Within DFT (PBEsol), BaHgSn in P6₃/mmc, #194 is found to have a magnetic moment of 0.00 μB per atom.
ordered Mg₀.₈Zn₀.₂O in C2/m, #12 was studied in DFT (r2SCAN), where its shear modulus equals 119 GPa and its Young's modulus equals 291 GPa.
TbMgIn in P-62m was studied in DFT (r2SCAN), where its density equals 6.49 g/cm³, its energy above competing phases equals -94 meV/atom and its states at Fermi level equals 0.13 per eV per atom.
Cu₂HgO₄ in I4₁/a, #88 was studied in DFT (r2SCAN), where its shear modulus equals 43 GPa and its Young's modulus equals 118 GPa.
Hg₂Se₃Zn in Imm2, #44 (temperature: 300) was studied in hybrid DFT (HSE06), where its share of the heat-carrying phonons' scattering that is by four-phonon collisions at 300 K by the Boltzmann equation in HSE06 equals 31.0 % and its free path beyond which half of the heat is carried at 300 K by the Boltzmann equation in HSE06 equals 53.3 nm.
Within DFT (PBEsol), Sr2Ga in Pnma is found to have a magnetic moment of 0.00 μB per atom.
Within DFT (r2SCAN), Cs₂F₇Pa(10-1) surface in C2/c, #15 is found to have a surface energy of 0.18 J/m².
La₄Ni₃O₁₀ in I4/mmm, #139 was studied in DFT (r2SCAN), where its density equals 7.23 g/cm³, its energy above competing phases equals 10 meV/atom, its cohesive energy equals 6.10 eV/atom and its states at Fermi level equals 0.09 per eV per atom. Experiment gives La4Ni3O10 (Fmmm) a density of 7.16 g/cm³ (powder, 298 K, from literature cell parameters, X-ray density).
Ga₂OTi₆ in Fm-3m, #225 was studied in DFT (r2SCAN), where its density equals 5.55 g/cm³, its energy above competing phases equals 27 meV/atom and its cohesive energy equals 5.01 eV/atom.
Within DFT (r2SCAN), marcasite-type RuSb2 in Pnnm is found to have a volume of 21.5 Å³ per atom. Experimentally, it has a volume of 21.05 Å³/atom (diffraction).
LiNdSb₂(103) surface in P4/nmm, #129 was studied in DFT (r2SCAN), where its surface energy equals 0.77 J/m².
Within DFT (r2SCAN), CdCu₂S₃SiTe in Pmn2₁, #31 is found to have a density of 4.84 g/cm³, an energy above competing phases of 64 meV/atom and a cohesive energy of 3.58 eV/atom.
Within r2SCAN+rVV10, Ag₃SnTe₃(11-20) surface in R-3, #148 is found to have a surface energy of 0.41 J/m².
Ni2V2O7 in P21/c was studied in DFT (r2SCAN), where its formation energy equals -2.09 eV per atom.
Ag₃CaGa₂ in P6/mmm, #191 was studied in DFT (r2SCAN), where its density equals 7.03 g/cm³, its energy above competing phases equals 74 meV/atom, its cohesive energy equals 2.96 eV/atom and its states at Fermi level equals 0.38 per eV per atom.
Within DFT (r2SCAN), Ba2Zn3Al in P-6m2 is found to have a shear modulus of 8 GPa and a Young's modulus of 22 GPa.